Q: What does vdW-DF-cx give for cubic calcium magnesium fluoride (CaMg3F8) in Pm-3m?
A: The calculated Eg is 6.22 eV.

Q: What does revPBE give for cuprostibite (Cu2Sb)?
A: The calculated Eg is 0.00 eV.
In experiments on it, the band gap is 0 eV (a metal, no gap).

Q: What does MS2 give for CdAlGaTe4 in I-4?
A: The calculated Eg is 1.74 eV.

Task: estimate the HSE06@PBE result for InGaS3 in R3c.
Answer: calculated Eg 1.15 eV
Experimentally, InGaS3 (P61) has a band gap of 2.73 eV (imaging spectroscopic ellipsometry).

Task: estimate the HSE06@PBE result for the (11-20) surface of CaFCl in P63/mmc (9.8 Å film).
Answer: calculated Eg 6.38 eV

Task: estimate the RPBE result for the (110) surface of cubic AlN in F-43m (14.0 Å film).
Answer: calculated Eg 2.66 eV
Measurements on bulk AlN (zincblende, F-43m) find a band gap of 5.4 eV (0 K).

Task: estimate the HSE06@PBE result for GaAl3N4 in P3m1.
Answer: calculated Eg 4.51 eV
In experiments on Al0.75Ga0.25N (alloy, wurtzite, P63mc), the band gap is 5.25 eV (film, 300 K, deep-UV photoluminescence).

Task: estimate the PBEsol+D3(BJ) result for the (11-20) surface of MgZn3S2Se2 in P3m1 (8.0 Å film).
Answer: calculated Eg 2.53 eV

Q: What does DFT-r2SCAN give for the (100) surface of tetragonal hafnium oxide (HfO2) in P42/nmc (7.1 Å film)?
A: The calculated Eg is 4.34 eV.
Measurements on bulk HfO2 (phase not stated) find a band gap of 5.6 eV.

Task: estimate the DFT-r2SCAN result for zinc-blende GaN in F-43m.
Answer: calculated Eg 2.17 eV
In the lab, it shows a band gap of 3.3 eV (cubic).

Q: What does HSE06@PBE give for orthorhombic lanthanum sulfide (La2S3) in Pnma?
A: The calculated Eg is 1.72 eV.
Measurements on La2S3 (phase not stated) find a band gap of 2.77 eV.

Task: estimate the DFT-HSE06 result for spinel CdAl2S4.
Answer: calculated Eg 3.53 eV
In the lab, CdAl2S4 (tetragonal, I-4) shows a band gap of 4.2 eV (approximate).

Task: estimate the optB88-vdW result for a two-dimensional structure of W3Se4S2.
Answer: calculated Eg 1.63 eV

Q: What does DFT-HSE06 give for LaCuOSe in P4/nmm?
A: The calculated Eg is 2.72 eV.
When it is measured, the band gap is 2.82 eV.

Task: estimate the HSE06@PBE result for the (110) surface of tetragonal AgGaS2 (8.0 Å film).
Answer: calculated Eg 2.87 eV
Measurements on bulk AgGaS2 (I-42d) find a band gap of 2.64 eV (optical absorption edge).

Q: What does HSE06@PBE give for the (11-20) surface of LiAlS2 in P3m1 (7.5 Å film)?
A: The calculated Eg is 3.82 eV.

Task: estimate the DFT-PBEsol result for monoclinic tin platinum sulfide (SnPtS4) in C2/m.
Answer: calculated Eg 0.70 eV

Q: What does HSE06@PBE give for the (010) surface of monoclinic ordered Hf0.5Zr0.5O2 in Pc (5.0 Å film)?
A: The calculated Eg is 5.23 eV.

Task: estimate the DFT-PBE result for monoclinic MgYLu intermetallic in C2.
Answer: calculated Eg 0.00 eV

Task: estimate the GLLB-SC result for the (10-10) surface of wurtzite GaSb in P63mc (14.9 Å film).
Answer: calculated Eg 0.78 eV
In the lab, GaSb (P63mc) shows a band gap of 0.84 eV (nanostructure, monochromated valence EELS onset).

Q: What does DFT-HSE06 give for SnPbSeTe in P4/nmm?
A: The calculated Eg is 0.22 eV.

Q: What does AM05 give for the (0001) surface of TaGe2 in P6222 (6.7 Å film)?
A: The calculated Eg is 0.00 eV.
Experiment gives bulk TaGe2 (C40, P6222) a band gap of 0 eV (a metal, no gap).

Q: What does HSE03 give for a two-dimensional structure of Sc2SeTe2?
A: The calculated Eg is 1.12 eV.

Task: estimate the DFT (LDA) result for the (010) surface of monoclinic Al2GeSiO7 in Cm (7.8 Å film).
Answer: calculated Eg 2.75 eV

Task: estimate the HSE06@PBE result for a two-dimensional structure of orthorhombic tin zinc oxide (Sn3ZnO4) in Pmm2 (1 layer).
Answer: calculated Eg 3.41 eV

Q: What does HSEsol give for the (11-20) surface of trigonal ordered In0.5Al0.5As in P3m1 (6.2 Å film)?
A: The calculated Eg is 1.54 eV.

Task: estimate the AM05 result for the (010) surface of orthorhombic GaAl2PAs2 in Imm2 (6.0 Å film).
Answer: calculated Eg 0.46 eV

Q: What does DFT-PBEsol give for a film, in (110) orientation, of PdAl intermetallic (about 9 Å thick, with Ti for the outermost Al)?
A: The calculated Eg is 0.00 eV.

Task: estimate the DFT-HSE06 result for a two-dimensional structure of monoclinic cobalt iridium chloride (CoIrCl6) in C2 (2 layers).
Answer: calculated Eg 2.44 eV

Q: What does HSE06@PBE give for Li2TaNbO6 in R3?
A: The calculated Eg is 5.46 eV.

Q: What does HSE06@PBE give for orthorhombic lutetium niobium oxide (LuNbO4) in Cmmm?
A: The calculated Eg is 4.29 eV.

Task: estimate the HSE06@PBE result for kieserite-type MgH2SeO5 in C2/c.
Answer: calculated Eg 5.43 eV